DFT results

Stillinger-Weber (force field) predicts that HgZnS2 (P3m1) has a volume per atom of 22.3 Å^3/atom.
r²SCAN gives Cs2AuTlI6 (P4/mmm) (at 2 GPa) a volume per atom of 40.0 Å^3/atom.
Stillinger-Weber (force field) gives ordered Cd0.5Zn0.5S0.75Se0.25 (P3m1) a volume per atom of 22.9 Å^3/atom.
LDA predicts that MnNiCl2I2 (Cm) has a volume per atom of 22.9 Å^3/atom.
In the lab, unstrained ZnS (4-layer polytype, P63mc) shows a volume of 19.81 Å³/atom (diffraction). LDA gives 4H-ZnS (P63mc) (+0.8% biaxial strain in the (10-10) plane) a volume per atom of 19.1 Å^3/atom.
Experimentally, Ge (Fd-3m) has a volume of 22.64 Å³/atom (298 K, diffraction). PBEsol predicts that R8 Ge (R-3) has a volume per atom of 20.6 Å^3/atom.
MACE-MPA-0 (machine-learned potential) predicts that Hf3N2O3 (Cmc21) has a volume per atom of 14.2 Å^3/atom.
SevenNet-l3i5 (machine-learned potential) gives Zn2GaAl3O8 (Cm) a volume per atom of 10.3 Å^3/atom.
LDA gives PbTiS3 (Amm2) a volume per atom of 21.4 Å^3/atom.
SevenNet-0 (machine-learned potential) gives PbBi (R-3m) a volume per atom of 31.8 Å^3/atom.
PBEsol predicts that Sr2BiNbO6 (I4/m) (at 7.5 GPa) has a volume per atom of 13.9 Å^3/atom.
PBEsol gives WMoO6 (P4/mmm) (at 10 GPa) a volume per atom of 13.1 Å^3/atom.
PBEsol gives La4B2N5 (C2/m) (-0.8% uniaxial strain along [100]) a volume per atom of 14.5 Å^3/atom.
rev-vdW-DF2 predicts that AlBN2 (Cm) has a volume per atom of 10.1 Å^3/atom.
PBE gives ordered Sc0.875Ga0.125N (P2/m) a volume per atom of 11.3 Å^3/atom.
PET-OMAD-S (machine-learned potential) gives LiScAs2O7 (C2) a volume per atom of 12.6 Å^3/atom.
LDA gives ordered W0.25Mo0.75C (P63/mmc) a volume per atom of 10.2 Å^3/atom.
Measurements on IrO2 (P42/mnm) find a volume of 10.68 Å³/atom (diffraction). PBEsol gives IrO2 (iridium oxide) (Pa-3) a volume per atom of 9.6 Å^3/atom.
PET-MAD-S 1.6 (machine-learned potential) predicts that ZrTiO4 (I-4m2) (+2% biaxial strain in the (001) plane) has a volume per atom of 13.0 Å^3/atom.
Experimentally, VC (Fm-3m) has a volume of 9.14 Å³/atom (diffraction). WC gives rock-salt vanadium carbide a volume per atom of 8.8 Å^3/atom.
As measured, unstrained HfGeO4 (I41/a) has a volume of 10.34 Å³/atom (diffraction). PET-OMAD-S+D3(BJ) (machine-learned potential) gives scheelite-type hafnium germanate (-1.5% biaxial strain in the (001) plane) a volume per atom of 9.9 Å^3/atom.
rev-vdW-DF2 predicts that MgGe2O3 (P4mm) has a volume per atom of 15.2 Å^3/atom.
optB88-vdW predicts that Sr2HfSnO6 (C2/m) (at 3 GPa) has a volume per atom of 13.5 Å^3/atom.
In experiments on unstrained Ag2Te (P21/c), the volume is 22.56 Å³/atom (297 K, diffraction). PBEsol predicts that beta-silver telluride (-1.5% biaxial strain in the (010) plane) has a volume per atom of 21.6 Å^3/atom.
PBE gives ordered Hf0.5Zr0.5Mo2N3 (R3) (+1.6% biaxial strain in the (0001) plane) a volume per atom of 11.0 Å^3/atom.
Experimentally, La2Ti2O7 (P21) has a volume of 12.65 Å³/atom (diffraction). PBE gives pyrochlore lanthanum dititanate a volume per atom of 13.1 Å^3/atom.
Experimentally, YTiGe (P4/nmm) has a volume of 20.85 Å³/atom (diffraction). MACE-MPA-0 (machine-learned potential) predicts that YTiGe (P4/nmm) has a volume per atom of 20.9 Å^3/atom.
In experiments on MgS (Fm-3m), the volume is 17.61 Å³/atom (diffraction). rVV10 predicts that MgS (F-43m) has a volume per atom of 22.9 Å^3/atom.
Experimentally, unstrained KF (Fm-3m) has a volume of 19.11 Å³/atom (diffraction). PBEsol+D3(BJ) predicts that rock-salt potassium fluoride (+2.4% biaxial strain in the (001) plane) has a volume per atom of 18.6 Å^3/atom.
LDA predicts that ThB12 (thorium dodecaboride) (Fm-3m) (-1.2% biaxial strain in the (111) plane) has a volume per atom of 8.0 Å^3/atom.
PBE gives Hf2CB (R-3m) a volume per atom of 13.3 Å^3/atom.
PBE gives CSi3 (P3m1) (+2.4% biaxial strain in the (0001) plane) a volume per atom of 15.5 Å^3/atom.